Calculated properties

Zr3CN2 [No. 12] (C2/m ordering, 44% unlike pairs) was studied in TPSS (remark: doubtful: it includes the strain energy of another functional's geometry), where its energy of formation equals -1.62 eV/atom. Mg4SSeTe2 [No. 111] was studied in HSE06@PBE, where its calculated smallest direct gap equals 2.638 eV. RbLuF4 [No. 166] was studied in PET-MAD-S 1.6 (machine-learned potential), where its bulk modulus equals 59 GPa. Within PBE+D3(BJ), GePN3 [Amm2] (remark: without LO-TO splitting) is found to have a top optical phonon of 1088 cm-1. GaAlBN3 [P3m1] (at 9 GPa) was studied in PW91, where its calculated band gap equals 2.89 eV. LaYNb2O8 [No. 5] (+4.5% isotropic strain within the (010) plane) was studied in WC, where its mean electron mass equals 1.24 m_e. TiP-type HfP was studied in PBEsol, where its volume equals 17.5 Å³/atom. Within PBE+D3(BJ), Bi2Se3 [No. 62] (-2% isotropic strain within the (100) plane) is found to have a lattice constant a of 11.90 Å, a lattice constant b of 4.038 Å, a lattice constant c of 11.20 Å, a density of 8.081 g/cm³, a mean distance to the nearest neighbour of 2.817 Å and a shortest distance from Bi to its first shell of neighbours of 2.785 Å. Experimentally, Bi2Se3 (Pnma) has a = 11.83, b = 4.09, c = 11.62 Å (diffraction, on the paper's own axes). Experimentally, unstrained Bi2Se3 (R-3m) has a density of 7.51 g/cm³ (298 K).